DFT results

1. Na4HgP2 (space group R-3m), +1.5% uniaxial strain along [0001], other dimensions held: PBEsol+D3(BJ) hole conductivity effective mass (directional harmonic mean) 0.733 m_e
2. Ca3Ag2Ga (space group P4/mmm), -2% biaxial strain in the (100) plane: LDA theoretical VBM–CBM gap 0.00 eV
3. Mn5Ru (space group P-62m): RPA@r2SCAN E_form 0.00 eV atom⁻¹
4. Al2 Au2 Cd2 Sr1 (space group #166): HISS near-Fermi-level density of states (DOS, window half-width ≈ 0.2 eV) 0.309 states/eV per atom
5. As1 Ga1 Ni5 (space group #123): PBEsol lowest zone-centre optic mode frequency (negative when imaginary) 143.7 cm-1
6. Mo1 Nb2 Re1 S8 (space group #156): r2SCAN+rVV10 E_form -1.02 eV atom⁻¹
7. zinc monoxide (space group #87): BLYP volume 15.0 Å³/atom; vs measured: ZnO (P63mc): volume = 11.90 Å³/atom (293 K, diffraction)
8. La2 O6 Pb1 Zr1 (space group #155): r2SCAN+rVV10 theoretical VBM–CBM gap 2.02 eV
9. F6 Hg1 Mo1 (space group #194): LDA (remark: doubtful: it includes the strain energy of another functional's geometry) E_form -2.31 eV atom⁻¹
10. AlWN3 (space group Pmc21): r2SCAN energy at which optical absorption first reaches 10 per micrometre 2.120 eV, reflectance at 589 nm 29.66 %, 589 nm refractive index 3.328, optical constant k at λ = 589 nm 0.440, 193 nm refractive index 2.450, optical constant k at λ = 193 nm 1.651
11. La1 Ti1 Zr6 (space group #187): PBEsol volume 22.8 Å³/atom
12. Al3 As2 Sb1 (space group #164), ordered P3m1 structure with 33% unlike-atom pairs: r2SCAN E_form -0.17 eV atom⁻¹
13. ordered Ta₀.₇₅Nb₀.₂₅Ru (space group #139): vdW-DF3-opt2 (remark: doubtful: it includes the strain energy of another functional's geometry) E_form -0.29 eV atom⁻¹
14. Ge4 Nb1 Ti2 Zr3 (space group #38), biaxial ε_∥ = -1.6%, (100) plane: r2SCAN near-Fermi-level density of states (DOS, window half-width ≈ 0.2 eV) 0.762 states/eV per atom, strain-induced change in total energy 7.488 meV atom⁻¹, mean in-plane stress (negative in compression) -4.211 GPa
15. Cl2 Co1 O2 Pb2 (space group #139): optB88-vdW magnetic moment 0.34 μB per atom
16. Ni2ZrSnO6 (space group R3), spins alternating (0001) planes: PBEsol theoretical minimum direct band gap 1.204 eV